{"compound": "Mn2HgSn", "space_group": "No. 47", "method": "DFT (PBE)", "atomic volume [Å^3/atom]": 18}
{"compound": "InGaPAs", "space_group": "P3m1", "method": "DFT (r2SCAN)", "atomic volume [Å^3/atom]": 24}
{"compound": "MoW2S9", "space_group": "No. 65", "method": "MACE-MPA-0 (machine-learned potential)", "atomic volume [Å^3/atom]": 27}
{"compound": "HfTaWC", "space_group": "No. 187", "method": "DFT (r2SCAN)", "atomic volume [Å^3/atom]": 15}
{"compound": "HfSn3S8", "space_group": "No. 121", "method": "DFT (PBE)", "atomic volume [Å^3/atom]": 22}
{"compound": "RhPt", "space_group": "No. 166", "method": "DFT (r2SCAN)", "atomic volume [Å^3/atom]": 15}
{"compound": "Al5P3As2", "space_group": "I-4m2", "system": "-2.25% biaxial strain in the (110) plane", "method": "GFN1-xTB (tight binding)", "atomic volume [Å^3/atom]": 21}
{"compound": "willemite-II silicon nitride", "system": "under an applied pressure of 12 GPa", "experiment": "Si3N4 (P63/m) at ambient pressure: volume 10.40 Å³/atom (295 K, diffraction)", "method": "DFT (PBEsol)", "atomic volume [Å^3/atom]": 9}
{"compound": "WSe2", "space_group": "P42/mnm", "experiment": "WSe2 (P63/mmc): volume 20.15 Å³/atom (diffraction)", "method": "DFT (LDA)", "atomic volume [Å^3/atom]": 21}
{"compound": "Ba2ZrPbO6", "space_group": "No. 123", "system": "[001] axis strained uniaxially by +1.5%", "method": "DFT (PBEsol)", "atomic volume [Å^3/atom]": 15}
{"compound": "Ni4Ag3In3", "space_group": "P2/m", "system": "+1.5% biaxial strain in the (100) plane", "method": "MACE-MPA-0 (machine-learned potential)", "atomic volume [Å^3/atom]": 18}
{"compound": "TlO4Cl", "space_group": "No. 216", "system": "(001) in-plane biaxial strain of +1.5%", "experiment": "unstrained TlO4Cl (F-43m): volume 18.36 Å³/atom (diffraction)", "method": "DFT (LDA)", "atomic volume [Å^3/atom]": 16}
{"compound": "PbY2Ta2O9", "space_group": "No. 139", "system": "under an applied pressure of 4 GPa", "method": "MACE-MPA-0 (machine-learned potential)", "atomic volume [Å^3/atom]": 13}
{"compound": "zirconium titanate", "space_group": "No. 119", "method": "PET-OMAD-S (machine-learned potential)", "atomic volume [Å^3/atom]": 13}
{"compound": "Sc2InAlO6", "space_group": "No. 187", "method": "DFT (PBEsol)", "atomic volume [Å^3/atom]": 12}
{"compound": "Y2ScInN4", "space_group": "No. 10", "system": "(010) in-plane biaxial strain of -1.5%", "method": "DFT (PBEsol)", "atomic volume [Å^3/atom]": 13}